As2PbSi (R3m) | r2SCAN+D3(BJ) | E_f 0.1 eV per atom
AlB7As8 (Fmm2) | MACE-MPA-0+D3(BJ) (machine-learned potential) | cell volume per atom 19 Å³ per atom
zinc-blende CdTe (F-43m), -1.6% uniaxial strain along [001] | PBE | lowest Γ-point phonon frequency excluding acoustic modes (imaginary reported as negative) 131.2 1/cm
C2Ge2Hf3Pb (Cmm2) | PBEsol | calculated energy band gap 0.0 eV
Br2K2P2Zn3 (Ima2), +3% shear strain between [001] and [100] | HSE06@PBE | calculated energy band gap 3.0 eV
Sr2RuPbO6 (I4/m) | r2SCAN | density of states within about 0.2 eV of the Fermi energy 0.188 states/eV per atom | DOS spin polarization near E_F -48.75 % | highest spin moment of any atom 1.741 μ_B
AgSn3 (Pm-3m), +3% shear strain between [001] and [110] | PBE | calculated energy band gap 0.0 eV
AsBa2Br2Cs (P-6m2), -1.5% biaxial strain in the (0001) plane | PBE (remark: doubtful) | static ε_r 12
YGaAlN3 (P3m1) | LDA (remark: doubtful: it includes the strain energy of another functional's geometry) | E_f -1.4 eV per atom
ordered GeS0.25Se0.75 (Pm), +2% biaxial strain in the (001) plane | GLLB-SC | calculated energy band gap 1.9 eV; vs experiment: GeS0.25Se0.75 (alloy, Pnma): band gap 1.27 eV (nanostructure, diffuse reflectance)
As3In7PSb3 (P1) | HSE06+D3(BJ) | calculated energy band gap 0.2 eV
Ba2O6SnZr (P4/mmm) | r2SCAN+rVV10 (remark: doubtful: it includes the strain energy of another functional's geometry) | E_f -3.2 eV per atom